Q: What does r²SCAN give for Zn2AgCa2P3 (space group P63/mmc)?
A: The elastic constant (C11) is 150 GPa, the elastic constant (C12) is 55.8 GPa, the elastic constant (C13) is 33.5 GPa, the elastic constant (C33) is 111 GPa and the elastic constant (C44) is 36.9 GPa.

Q: What does r²SCAN give for Al6Ag5 (space group C2/m)?
A: The elastic constant (C11) is 162 GPa, the elastic constant (C12) is 66.5 GPa, the elastic constant (C13) is 80.1 GPa, the elastic constant (C22) is 164 GPa, the elastic constant (C23) is 79.4 GPa and the elastic constant (C33) is 140 GPa.

Q: What does r2SCAN+rVV10 give for C17H14O3 (space group Cmc21)?
A: The elastic constant (C44) is 5.6 GPa, the elastic constant (C55) is 3.6 GPa and the elastic constant (C66) is 5.1 GPa.

Q: What does r²SCAN give for Sn5Cu6 (space group C2/c)?
A: The elastic constant (C11) is 160 GPa, the elastic constant (C12) is 63.8 GPa, the elastic constant (C13) is 60.1 GPa, the elastic constant (C22) is 156 GPa, the elastic constant (C23) is 66.9 GPa and the elastic constant (C33) is 146 GPa.

Task: estimate the r2SCAN+U result for VNaH3BP2O10 (space group C2/c).
Answer: elastic constant (C11) 104 GPa, elastic constant (C12) 26.0 GPa, elastic constant (C13) 24.0 GPa, elastic constant (C22) 116 GPa, elastic constant (C23) 72.2 GPa and elastic constant (C33) 144 GPa

Q: What does r²SCAN give for KLiSO4 (space group P63)?
A: The elastic constant (C11) is 59.7 GPa, the elastic constant (C12) is 28.9 GPa, the elastic constant (C13) is 24.4 GPa, the elastic constant (C33) is 85.2 GPa and the elastic constant (C44) is 22.9 GPa.
As measured, it has a C11 of 57.2 GPa (at room temperature, by ultrasonic measurement, on a single crystal), a C12 of 29.2 GPa (295 K, ultrasonic pulse echo), a C13 of 22.4 GPa (at room temperature, by ultrasonic measurement, on a single crystal), a C33 of 67.45 GPa (ultrasonic pulse echo overlap) and a C44 of 21.51 GPa (ultrasonic pulse echo overlap).

Q: What does r²SCAN give for Ga5Pd2Mg4 (space group P2/m)?
A: The elastic constant (C44) is 33.1 GPa, the elastic constant (C55) is 32.5 GPa, the elastic constant (C66) is 26.1 GPa, the elastic constant (C15) is -0.7 GPa, the elastic constant (C25) is 0.4 GPa and the elastic constant (C35) is -1.7 GPa.

Task: estimate the r²SCAN result for Pt3LaSi (space group P4mm).
Answer: elastic constant (C11) 221 GPa, elastic constant (C12) 106 GPa, elastic constant (C13) 130 GPa, elastic constant (C33) 241 GPa, elastic constant (C44) 67.7 GPa and elastic constant (C66) 48.7 GPa

Q: What does r²SCAN give for LiNbO2 (space group R3m)?
A: The elastic constant (C11) is 450 GPa, the elastic constant (C12) is 114 GPa, the elastic constant (C13) is 30.7 GPa, the elastic constant (C33) is 276 GPa, the elastic constant (C44) is 29.4 GPa and the elastic constant (C14) is 17.3 GPa.

Task: estimate the r2SCAN+rVV10 result for Fe2Y5Te2 (space group Cmcm).
Answer: elastic constant (C44) 44.2 GPa, elastic constant (C55) 30.5 GPa and elastic constant (C66) 43.1 GPa

Q: What does r²SCAN give for beta-lanthanum pentaborate?
A: The elastic constant (C44) is 64.2 GPa, the elastic constant (C55) is 46.2 GPa, the elastic constant (C66) is 50.3 GPa, the elastic constant (C15) is 19.5 GPa, the elastic constant (C25) is 5.4 GPa and the elastic constant (C35) is -5.3 GPa.

Q: What does r²SCAN give for La3RhO7 (space group Cmcm)?
A: The elastic constant (C11) is 272 GPa, the elastic constant (C12) is 108 GPa, the elastic constant (C13) is 111 GPa, the elastic constant (C22) is 157 GPa, the elastic constant (C23) is 40.0 GPa and the elastic constant (C33) is 223 GPa.